| formula | symmetry | system | functional | remark | result | measured |
|---|---|---|---|---|---|---|
| Hf2Ti3B2C3 | Cm | -1% biaxial strain in the (010) plane | DFT-PBE | - | longest C bond length in the first coordination shell 2.315 Å; (010) out-of-plane strain 0.410 % | - |
| Au | I4/mmm, No. 139 | - | RPBE | doubtful: it relaxed to a cell whose proportions differ from the given one's by over 8% | cell volume per atom 18.7 Å^3/atom | Au (Fm-3m): volume = 16.96 Å³/atom (diffraction) |
| BN | F-43m, No. 216 | ε_biax = +2% in the (001) plane | PBE+D4 | - | theoretical energy band gap 3.94 eV | unstrained BN (cubic, F-43m): band gap = 6.0 eV |
| barium zirconium lead oxide Ba2ZrPbO6 | P4/mmm, No. 123 | ε_biax = +3% in the (001) plane | DFT-PBE | - | (001) out-of-plane strain -1.545 % | - |
| barium strontium niobium oxide Ba3SrNb2O9 | P-3m1, No. 164 | +2% uniaxial strain parallel to [0001] | DFT-PBEsol | - | cell volume per atom 15.6 Å^3/atom | unstrained Ba3SrNb2O9 (P63/mmc): volume = 16.33 Å³/atom (diffraction) |
| CuCl | Fm-3m | - | GFN1-xTB (tight binding) | - | bulk elastic modulus 85 GPa | CuCl (zincblende, F-43m): bulk modulus = 40 GPa |
| GeSb2SeTe3 | - | sheet, +1.2% uniaxial strain in its plane, at right angles to a shortest lattice vector | DFT (LDA) | doubtful | EA 5.21 eV | - |
| BaBi2Pb | P4/mmm | - | r2SCAN+rVV10 | - | DOS within ~0.2 eV of E_F 0.605 states/eV per atom; Hill-averaged shear modulus G_H 17.71 GPa; modulus of elasticity (Hill average) 46.56 GPa; C11 56.14 GPa; C12 31.44 GPa; C13 34.02 GPa | - |
| Zr2PtNiSn2 | R3m | - | DFT-PBE | - | hole effective mass (harmonic mean over directions) 0.586 m_0 | - |
| potassium silver aluminum fluoride KAgAl2F8 | Cmmm, No. 65 | - | PET-MAD-S 1.6+D3(BJ) (machine-learned potential) | without LO-TO splitting | highest Γ-point phonon frequency 678 1/cm | - |
| A15 Nb3Ge | Pm-3n | - | DFT-PBE | - | cell volume per atom 17.2 Å^3/atom | volume = 17.25 Å³/atom (diffraction) |
| wurtzite CdSe | - | ε_biax = -0.75% in the (0001) plane | Stillinger-Weber (force field) | - | lowest zone-centre optic mode frequency (negative when imaginary) 73.99 1/cm | - |
| ScCl3 | - | sheet, on the lattice of FeCl3 | DFT-PBE | - | theoretical minimum vertical band gap 3.729 eV | - |
| cobalt nickel antimonide CoNiSb2 | P4mm, No. 99 | - | DFT-r2SCAN | - | theoretical energy band gap 0.00 eV | - |
| ScAsO4 | I-4, No. 82 | - | DFT-r2SCAN | - | C33 26.17 GPa; C44 2.22 GPa; ν_H 0.215; polycrystalline P-wave velocity 2.724 km s⁻¹; transverse elastic wave velocity in the polycrystal 1.640 km s⁻¹; Debye temperature from elastic wave velocities 191.2 K | - |
| nickel silicide Ni3Si | Pm-3m, No. 221 | lattice parameters set to Ni3Ge values | DFT-r2SCAN | - | maximum spin magnetic moment on a single atom 0.053 Bohr magnetons; ν_H 0.269; polycrystalline P-wave velocity 6.304 km s⁻¹; transverse elastic wave velocity in the polycrystal 3.542 km s⁻¹; Debye temperature from elastic wave velocities 526.8 K | - |
| HfSiO4 | Cmmm, No. 65 | - | DFT-HSE06 | - | theoretical minimum vertical band gap 3.609 eV | - |
| Zr2NbCN2 | Pm, No. 6 | - | DFT-r2SCAN | - | DOS within ~0.2 eV of E_F 0.494 states/eV per atom | - |
| MgSiO3 ilmenite | - | - | LAK | doubtful: it includes the strain energy of another functional's geometry | relative energy vs. the Ibam polymorph 106.8 meV atom⁻¹ | - |
| Al3B5N8 | Pmm2, No. 25 | at 1 gigapascals | vdW-DF-cx | doubtful | hole effective mass (harmonic mean over directions) 1.255 m_0 | - |
| magnesium copper zinc oxide Mg2CuZnO4 | P4/mmm, No. 123 | lattice parameters set to Mg2CdZnO4 values | HSE03 | - | net magnetic moment μ 0.02 μB per atom | - |
| PbBaZr2O6 | P4/mmm | +1% uniaxial strain along [100] | DFT-PBE | - | energy relative to the unstrained structure 1.154 meV atom⁻¹; uniaxial stress σ (positive in tension) 2.487 GPa | - |
| M'-YTaO4 | P2/c | - | MACE-MPA-0 (machine-learned potential) | - | relative energy vs. the P-4m2 polymorph -232.2 meV atom⁻¹ | - |
| Sc2Cl3Br3 | R3, No. 146 | - | PBE+D3(BJ) | doubtful | hole effective mass (harmonic mean over directions) 1.139 m_0 | - |